Calculated properties

MgHg4Se3Te2 in R3m, on the lattice of MgCd4Se3Te2 / HSE / calculated energy band gap 0.0 eV
LiHfPtTl in F-43m / LAK / effective mass of electrons 1.08 mₑ
CsRb2ReO4 in I-4 / DFT-LDA / orientationally averaged effective hole mass (harmonic average) 3.279 mₑ
ZrAuCd2 in P4/mmm / PET-OMat-S (machine-learned potential) / isotropic shear modulus μ (Hill approximation) 23.05 GPa / polycrystalline Young's modulus (Hill) 63.95 GPa / second-order elastic constant C11 109.1 GPa / second-order elastic constant C12 103.3 GPa / second-order elastic constant C13 76.23 GPa / second-order elastic constant C33 122.1 GPa
sodium indium tungstate in P-3m1 / r²SCAN / ρ_calc 5.515 g/cm^3 / average distance from each atom to its closest neighbor 1.861 angstrom / lattice constant a 5.830 angstrom / c-axis length 6.479 angstrom / mean Na-site bond distance (CN = 20) 3.187 angstrom; vs measured: NaInW2O8 (P2/c): density 7.14 g/cm³ (X-ray density, X-ray diffraction)
Cd6TeSe5 in Cm / GGA-PBEsol / calculated energy band gap 0.3 eV
Ag3InGa2O6 in C2/m / GGA-PBEsol / isotropic shear modulus μ (Hill approximation) 43.22 GPa / polycrystalline Young's modulus (Hill) 117.8 GPa / max. Γ phonon freq. (computed cell) 637.1 cm⁻¹ / energy of mixing ΔE_mix (reference states: AgInO2 and AgGaO2, both in space group R-3m) 12.95 meV/atom / ν_H 0.363 / longitudinal sound velocity v_l (polycrystalline) 5.242 km s⁻¹
LaScInN3 in P2/m / DFT-LDA / calculated energy band gap 0.3 eV
TaNbWMo in I4/mmm / HSE / DOS within ~0.4 eV of E_F 0.628 states/eV per atom / max. Γ phonon freq. (computed cell) 253.8 cm⁻¹ / energy of mixing ΔE_mix (reference states: Ta2WMo and Nb2WMo, both in space group P4/mmm) -0.641 meV/atom
Cs2AuCl in R3m / RS-DDH / calculated energy band gap 4.4 eV
TiSiC2 in R3m / RPA@r²SCAN / E_form -0.1 eV per atom
TeO2 in Fdd2, +2% uniaxial strain along [010] / HSE / calculated lowest direct band-gap energy E_dir 5.165 eV / strain-induced change in total energy 2.225 meV/atom / axial stress under uniaxial loading (tensile positive) 2.299 GPa; vs measured: unstrained TeO2 (alpha-TeO2 (paratellurite), P41212): smallest direct gap 3.79 eV (powder, diffuse reflectance spectroscopy)
In5N2As2Sb in R3m / PET-OMAD-S (machine-learned potential) (remark: without LO-TO splitting) / maximum zone-center phonon frequency (no LO-TO splitting) 492 cm⁻¹
In2GeS in R-3m, on the lattice of In2SiS / HSE / DOS within ~0.2 eV of E_F 0.332 states/eV per atom / mean Fermi speed 9.482 10⁵ m/s
RuCuGa2 in Fm-3m / LDA (VWN) / DOS within ~0.2 eV of E_F 0.489 states/eV per atom / mean Fermi speed 6.252 10⁵ m/s
Mg4CuGa in I422, +3% biaxial strain in the (100) plane / GGA-PBEsol / DOS within ~0.2 eV of E_F 0.353 states/eV per atom / strain-induced change in total energy 4.791 meV/atom / average in-plane stress (tensile positive) 1.565 GPa
CuPS3 in P42/mnm, at 6 GPa / DD-RSH-CAM / calculated lowest direct band-gap energy E_dir 2.601 eV; vs measured: CuPS3 (P42/mnm) at ambient pressure: band gap 2.2 eV (298 K, UV-vis diffuse reflectance)
K2Na2ThS4 in C2/m / r²SCAN+D4+SOC / cell volume per atom 30 Å³ per atom
MgCuAgSiSe4 in I-4 / GGA-PBEsol / longitudinal sound velocity v_l (polycrystalline) 4.239 km s⁻¹ / S-wave velocity of the polycrystalline material 1.976 km s⁻¹ / elastic Debye temperature θ_D 233.1 K
MgY2In in Fm-3m / r²SCAN / second-order elastic constant C44 57.48 GPa / ν_H 0.261
MoW2N6 in C222 / r²SCAN+D3(BJ) / E_form -0.2 eV per atom
Ca4Mg2Sb3As in Cm / LAK / effective mass of electrons 0.33 mₑ
In5AlAs3Bi3 in P3m1, -1% uniaxial strain along [11-20] / r²SCAN (remark: without LO-TO splitting) / maximum zone-center phonon frequency (no LO-TO splitting) 342 cm⁻¹
InCrO2 in R-3m, +0.5% biaxial strain in the (11-20) plane / r²SCAN (remark: without LO-TO splitting) / maximum zone-center phonon frequency (no LO-TO splitting) 603 cm⁻¹
Zn2SnGeP4 in I-4 / r²SCAN+D3(BJ) / cell volume per atom 21 Å³ per atom
Sn7Si3 in R3m / HSE / calculated energy band gap 0.0 eV
Cd3Sn3BiAs2Sb3 in Cm / rev-vdW-DF2 / E_form 0.0 eV per atom
Ba2AlAu in Amm2 / GGA-PBEsol / calculated energy band gap 0.0 eV
InRuAs in P-62m, on the lattice of MgRuAs / GGA-PBEsol / calculated energy band gap 0.0 eV
Mo3S5Se in Cm / rVV10 / wavenumber of the lowest-lying optical phonon at the Brillouin zone centre (negative if imaginary) 77.49 cm⁻¹
LaInS2 in R-3m / WC / E_form -1.6 eV per atom
Ti2In in P63/mmc / MACE-MPA-0 (machine-learned potential) / second-order elastic constant C44 51.82 GPa / ν_H 0.287 / longitudinal sound velocity v_l (polycrystalline) 5.544 km s⁻¹ / S-wave velocity of the polycrystalline material 3.029 km s⁻¹ / elastic Debye temperature θ_D 380.1 K